Calculated properties

At the HSEsol level, defect chalcopyrite CdAl2Te4 (space group I-4) shows a total magnetic moment per atom of 0.00 μ_B/atom.

At the r²SCAN level, TmZn₃ (space group Pnma, orthorhombic) (remark: 4f moments left out) shows a total magnetic moment per atom of 0.00 μ_B/atom.

At the r²SCAN level, RbAlP (space group C2/m) shows a total magnetic moment per atom of 0.00 μ_B/atom.

According to r²SCAN, Fe₅Ir₃ (space group P4/mmm, tetragonal) has a total magnetic moment per atom of 2.32 μ_B/atom.

According to r²SCAN, B3 magnesium telluride has a total magnetic moment per atom of 0.00 μ_B/atom.

According to r²SCAN, La₃Os₂O₁₀ (space group C2/m, monoclinic) has a total magnetic moment per atom of 0.00 μ_B/atom.

According to r2SCANh, Mg₄TiN₄ (space group P1̄, triclinic) has a total magnetic moment per atom of 0.00 μ_B/atom.

According to r²SCAN, Y3Zr2Sb3 (space group P4/mmm) has a total magnetic moment per atom of 0.00 μ_B/atom.

According to HSE06+D3, HgGaAlSe4 (space group I-4) has a total magnetic moment per atom of 0.00 μ_B/atom.

At the r²SCAN level, DyRu₂Si₂ (space group I4/mmm, tetragonal) (remark: 4f moments left out) shows a total magnetic moment per atom of 0.00 μ_B/atom.

According to r2SCAN+U, Pr2NiO4 (space group I4/mmm) (remark: 4f moments left out) has a total magnetic moment per atom of 0.00 μ_B/atom.

At the r2SCAN+rVV10 level, In₂Sb₂Se₅ (space group P3̄m1, trigonal) shows a total magnetic moment per atom of 0.00 μ_B/atom.

According to r2SCAN+rVV10, Ag₇Sn (space group Fm3̄m, cubic) has a total magnetic moment per atom of 0.00 μ_B/atom.

At the r2SCAN+rVV10 level, Cs₂Th₂S₅ (space group Cmce, orthorhombic) shows a total magnetic moment per atom of 0.00 μ_B/atom.

At the r²SCAN level, ScTa₄C₅ (space group I4/m, tetragonal) shows a total magnetic moment per atom of 0.00 μ_B/atom.

At the r²SCAN level, MnNiAl₂ (space group P4/mmm, tetragonal) shows a total magnetic moment per atom of 0.71 μ_B/atom. As measured, Ni0.5Mn0.5Al (alloy, Pm-3m) has a saturation moment per atom of 0.385 μB (4 K, vibrating sample magnetometry).

According to r2SCAN+rVV10, Tb₂RuPt (space group P4/mmm, tetragonal) (remark: 4f moments left out) has a total magnetic moment per atom of 0.00 μ_B/atom.

At the r2SCAN+rVV10 level, NaCd₂InTe₄ (space group I4̄, tetragonal) shows a total magnetic moment per atom of 0.00 μ_B/atom.

According to HSEsol, pyrite-type zinc diselenide (space group Pa3̄, cubic) has a total magnetic moment per atom of 0.00 μ_B/atom.

At the r2SCAN+rVV10 level, Sr8AuN4 (space group R-3m) shows a total magnetic moment per atom of 0.00 μ_B/atom.

According to r²SCAN, Pd₂Sb (space group Cmc2₁, orthorhombic) has a total magnetic moment per atom of 0.00 μ_B/atom.

According to r²SCAN, L10 PtCd has a total magnetic moment per atom of 0.00 μ_B/atom.

According to r2SCAN+U, NbVO₄ (space group P2₁/c, monoclinic) has a total magnetic moment per atom of 0.00 μ_B/atom.

According to r2SCAN+rVV10, germanium(II) oxide (GeO) (space group P2₁2₁2₁, orthorhombic) has a total magnetic moment per atom of 0.00 μ_B/atom.